Computed values

## 1T-PtSe2 in P-3m1
PBE+D3(BJ) results
elastic constant C33: 64.63 GPa
elastic constant C44: 46.34 GPa
expt.: PtSe2 (layered, P-3m1): C33 = 31.8 GPa (film, low-frequency Raman and coherent phonon spectroscopy)

## barium titanium zirconium oxide (Ba2TiZrO6) in P4/mmm, No. 123
PBEsol results
elastic constant C33: 324.5 GPa
elastic constant C44: 99.42 GPa
Poisson's ratio (Hill average): 0.242
longitudinal speed of sound in a polycrystal: 7.056 km/s
transverse speed of sound in a polycrystal: 4.118 km/s
elastic Debye temperature: 569.4 K

## 1T-HfS2 in P-3m1, No. 164
rev-vdW-DF2 results
elastic constant C33: 43.40 GPa
elastic constant C44: 11.97 GPa
Poisson's ratio (Hill average): 0.218

## IO2SbTh2 in P4mm, No. 99
r²SCAN results
remark: doubtful: it relaxed to a cell whose proportions differ from the given one's by over 8%
elastic constant C33: 13.43 GPa
elastic constant C44: 20.33 GPa
Poisson's ratio (Hill average): 0.131
longitudinal speed of sound in a polycrystal: 2.784 km/s
transverse speed of sound in a polycrystal: 1.815 km/s
elastic Debye temperature: 202.9 K

## cadmium zinc sulfide (Cd2ZnS3) in I-4m2, No. 119
PW91 results
elastic constant C33: 81.86 GPa
elastic constant C44: 29.64 GPa
Poisson's ratio (Hill average): 0.345
longitudinal speed of sound in a polycrystal: 4.479 km/s
transverse speed of sound in a polycrystal: 2.180 km/s
elastic Debye temperature: 252.3 K

## ScGaN2 in P3m1
PBE results
elastic constant C33: 197.3 GPa
elastic constant C44: 52.60 GPa

## wurtzite AlN in P63mc, No. 186
PBE results
elastic constant C33: 358.1 GPa
elastic constant C44: 112.7 GPa
Poisson's ratio (Hill average): 0.240
Vickers hardness (empirical estimate): 18.29 GPa
longitudinal speed of sound in a polycrystal: 10.54 km/s
transverse speed of sound in a polycrystal: 6.168 km/s
expt.: C33 = 395 GPa (hexagonal, single crystal, 298 K), C44 = 125 GPa (wurtzite, 298 K), Poisson's ratio = 0.25 (hexagonal, ceramic), Vickers hardness = 1180 kgf/mm² (ceramic, bulk sintered reference), longitudinal speed of sound = 10400 m/s (single crystal, thickness extensional mode), transverse speed of sound = 6.27 km/s (ceramic, hot pressed, 1% porosity)

## 2H-GaSb
PBEsol results
remark: doubtful
elastic constant C33: 100.2 GPa
longitudinal speed of sound in a polycrystal: 3.866 km/s
expt.: GaSb (F-43m): longitudinal speed of sound = 4.3 km/s